Q: What does HSE06 give for famatinite Cu₃S₄Sb (remark: doubtful)?
A: The calculated smallest direct gap is 0.435 eV.
Experiment gives it a band gap of 0.74 eV (famatinite, 298 K).

Q: What does r2SCAN+rVV10 give for GaAl2BP4 (R3m)?
A: The calculated band gap is 1.21 eV.

Q: What does r2SCAN give for Pb₅SSe₃Te (R3m, No. 160)?
A: The lowest zone-center optical phonon frequency (negative if imaginary) is 18.96 1/cm.

Task: estimate the r2SCAN+rVV10 result for CuIn₃Rh₂ (Cmmm, No. 65).
Answer: V/N 16.3 A^3/atom

Task: estimate the SG4 result for L12 Pd3Sn (Pm-3m) (+1.5% biaxial strain in the (111) plane, other dimensions held).
Answer: lowest zone-center optical phonon frequency (negative if imaginary) 106.2 1/cm

Task: estimate the r2SCAN result for Ta2WRu2 (I4mm).
Answer: ρλ product along [001] 8.878 10⁻¹⁶ Ω m²

Task: estimate the r2SCAN result for C₃NbTiW (P3m1, No. 156) (remark: without LO-TO splitting).
Answer: highest-frequency Γ mode without LO–TO splitting 670 1/cm

Q: What does PBEsol give for Sc2GaP (R-3m)?
A: The single-crystal elastic constant C13 is 60.35 GPa, the single-crystal elastic constant C33 is 105.9 GPa, the single-crystal elastic constant C44 is 54.64 GPa, the intraband plasma frequency ωp (isotropic average) is 4.196 eV, the ab-plane unscreened plasma frequency is 4.529 eV and the bare c-axis plasma frequency ωp,c is 3.434 eV.

Task: estimate the HSE06 result for AlNi₇ (I4/mmm, No. 139) (remark: doubtful).
Answer: V/N 11.0 A^3/atom

Task: estimate the AM05 result for F₂Rb (I4/mmm, No. 139) (+3% uniaxial deformation along [100]) (remark: without LO-TO splitting).
Answer: highest-frequency Γ mode without LO–TO splitting 420 1/cm

Q: What does HSE06 give for H₄KPd₂Rb₃ (Amm2, No. 38)?
A: The maximum distance from Pd to its first-shell neighbors is 1.710 Å.

Q: What does r2SCAN+rVV10 give for I₆Mg₂Mn (C2/m, No. 12) (in the unit cell of Mg₂CaI₆)?
A: The avg. NN distance rNN is 2.947 Å and the ⟨d⟩ from the Mn site to its 6 NNs is 2.940 Å.

Q: What does AM05 give for YZr3 (P63/mmc)?
A: The density of states within about 0.2 eV of the Fermi energy is 0.913 states/eV per atom.

Q: What does r2SCAN give for KTe (Pbam, No. 55)?
A: The V/N is 36.1 A^3/atom.
Experiment gives KTe (P63/mmc) a volume of 42.70 Å³/atom (diffraction).

Task: estimate the HSE06 result for Au₄W (R3̄m, No. 166).
Answer: V/N 17.0 A^3/atom

Q: What does PBEsol give for Ba₃Lu₄O₉ (R3, No. 146)?
A: The lowest zone-center optical phonon frequency (negative if imaginary) is 33.53 1/cm, the average ε∞ is 4.401, the direction-averaged n(0) is 2.098 and the birefringence (ne − no) is 0.038.

Q: What does PBEsol give for AuNSr₂ (R3̄m, No. 166)?
A: The ΔEf is -0.62 eV/atom.

Q: What does r2SCAN give for Ga₃LiSc₂ (P3m1, No. 156)?
A: The ΔEf is -0.55 eV/atom.

Task: estimate the HSE06 result for Zn2HgSe2Te (Cm) (+1.5% shear strain between [100] and [010]).
Answer: calculated smallest direct gap 0.289 eV, ΔE vs. the undeformed cell 0.702 meV atom⁻¹ and shear stress component 0.492 GPa

Q: What does MACE-MPA-0 (machine-learned potential) give for PdPtF6 (R-3)?
A: The V/N is 14.6 A^3/atom.
When PdPtF6 (R-3) is measured, the volume is 13.11 Å³/atom (diffraction).

Task: estimate the N12 result for Al3N2P (I-4m2).
Answer: Hill shear modulus 72.53 GPa, Hill-averaged Young's modulus 188.2 GPa, single-crystal elastic constant C11 286.7 GPa, single-crystal elastic constant C12 70.16 GPa and single-crystal elastic constant C13 133.3 GPa

Q: What does r2SCAN+rVV10 give for Pb3SnS4 (Amm2)?
A: The maximum distance from Pb to its first-shell neighbors is 2.987 Å.

Task: estimate the PBEsol result for WMoSiGe3 (Cm) (+0.5% uniaxial strain along [100]).
Answer: V/N 14.5 A^3/atom

Q: What does HSE06 give for Mg2PdNi (P4/mmm) (remark: doubtful)?
A: The mean carrier speed at the Fermi energy is 7.738 10⁵ m/s.

Task: estimate the WC result for LiZn2GaSe4 (I-42m) (remark: doubtful: it includes the strain energy of another functional's geometry).
Answer: ΔEf -0.76 eV/atom

Q: What does HSE12s give for CuPdScSn (F4̄3m, No. 216)?
A: The compression modulus is 119 GPa.

Task: estimate the PET-OMAD-S+D3(BJ) (machine-learned potential) result for AsB₄P₂Sb (Amm2, No. 38).
Answer: Debye temperature from elastic constants 653.5 K

Task: estimate the r2SCAN+D3(BJ)-ATM result for ordered Cs₁.₅Li₁.₅Bi (R3̄m, No. 166).
Answer: V/N 40.8 A^3/atom

Q: What does rev-vdW-DF2 give for AuPd₂V (P4/mmm, No. 123) (+1.5% uniaxial deformation along [100])?
A: The V/N is 15.3 A^3/atom.

Q: What does PET-MAD-S 1.6 (machine-learned potential) give for InV₂ (I4/mmm, No. 139) (ε_biax = -3% in the (001) plane, all other strains zero) (remark: without LO-TO splitting)?
A: The highest-frequency Γ mode without LO–TO splitting is 371 1/cm.

Task: estimate the GFN1-xTB (tight binding) result for ordered Si₀.₅Ge₀.₅ (Amm2, No. 38).
Answer: lowest zone-center optical phonon frequency (negative if imaginary) 60.95 1/cm

Task: estimate the LDA result for MnSe₂V (P4̄m2, No. 115).
Answer: magnetization M 0.00 Bohr magnetons per atom